{"compound": "SrAl2NbO6", "space_group": "P-3m1, no. 164", "method": "MACE-MPA-0 (machine-learned potential)", "V/N [Å3/atom]": 12.1}
{"compound": "PbAs2Sb2O9", "space_group": "I4/mmm, no. 139", "method": "PET-OMat-S (machine-learned potential)", "V/N [Å3/atom]": 15.5}
{"compound": "ordered Cd0.2Hg0.8Te", "space_group": "I-4m2, no. 119", "system": "under biaxial strain of +1.5% in the (100) plane", "method": "LAK", "V/N [Å3/atom]": 38.6}
{"compound": "ScTaO4", "space_group": "Cmc21, no. 36", "system": "under biaxial strain of -0.8% in the (100) plane", "method": "SevenNet-l3i5 (machine-learned potential)", "V/N [Å3/atom]": 13.0}
{"compound": "VO2", "space_group": "I41/amd, no. 141", "method": "DFT (PBE)", "V/N [Å3/atom]": 11.0, "observed": "VO2 (P21/c): volume = 9.79 Å³/atom (diffraction)"}
{"compound": "BaSrTi2O6", "space_group": "P4/mmm", "method": "DFT (PBEsol)", "V/N [Å3/atom]": 12.2}
{"compound": "rock-salt InN", "space_group": "Fm-3m", "method": "DFT-LDA", "V/N [Å3/atom]": 12.3, "observed": "InN (P63mc): volume = 15.39 Å³/atom (diffraction)"}
{"compound": "four-layer hexagonal BaRuO3", "method": "CHGNet 0.3.0 (machine-learned potential)", "V/N [Å3/atom]": 14.1, "observed": "BaRuO3 (R-3m): volume = 13.78 Å³/atom (diffraction)"}